Calculated properties

When PbSn (R-3m) ((10-10)-plane biaxial strain: -3%) is calculated with MACE-MPA-0 (machine-learned potential), the volume per atom is 29 Å³ per atom. We ran DFT-PBEsol on NiAs-type chromium monotelluride (P6_3/mmc) (AFM stacking of FM (10-10) layers) and found that its volume per atom is 21 Å³ per atom. In the lab, CrTe (P63/mmc) shows a volume of 21.31 Å³/atom (diffraction). When SnPtS4 (P3m1) is calculated with MACE-MPA-0+D3(BJ) (machine-learned potential), the volume per atom is 21 Å³ per atom. When Ti3Mo3CN5 (P3m1) is calculated with MACE-MPA-0 (machine-learned potential), the volume per atom is 10 Å³ per atom. When PbSi3Ge4 (P3m1) is calculated with DFT-PBE, the volume per atom is 24 Å³ per atom. When Pb4Bi2PN (Amm2) is calculated with DFT-PBEsol, the volume per atom is 27 Å³ per atom. We ran MACE-MPA-0 (machine-learned potential) on La2Au4AgPb (R-3m) and found that its volume per atom is 24 Å³ per atom. We ran DFT-PBEsol on melilite-type Ba2MgGe2O7 and found that its volume per atom is 16 Å³ per atom. We ran PET-OMat-S (machine-learned potential) on Ag3Cu3Sn2 (Pm) (uniaxially strained by +1% along [001]) and found that its volume per atom is 17 Å³ per atom. We ran DFT-PBE on scandium aluminate (ScAlO3) (C2/m) (uniaxially strained by -2% along [010]) and found that its volume per atom is 11 Å³ per atom. Experiment gives unstrained ScAlO3 (Pnma) a volume of 9.30 Å³/atom (diffraction). We ran DFT-PBEsol on TiTaMo2 (Imm2) ((100)-plane biaxial strain: +1%) and found that its volume per atom is 16 Å³ per atom. When Ta3Ni2Si (Fd-3m) (at 10 gigapascals) is calculated with DFT-PBEsol, the volume per atom is 14 Å³ per atom. When NaCsGeBr6 (F-43m) is calculated with PET-MAD-S 1.6 (machine-learned potential), the volume per atom is 36 Å³ per atom. We ran DFT-PBEsol on CrTiCN (Cm) and found that its volume per atom is 9 Å³ per atom. When SnGe2Si3N8 (Pm) (-1% uniaxial strain along [001]) is calculated with DFT-PBE, the volume per atom is 12 Å³ per atom. We ran DFT-PBEsol on Mo4Ag (I4/mmm) and found that its volume per atom is 16 Å³ per atom.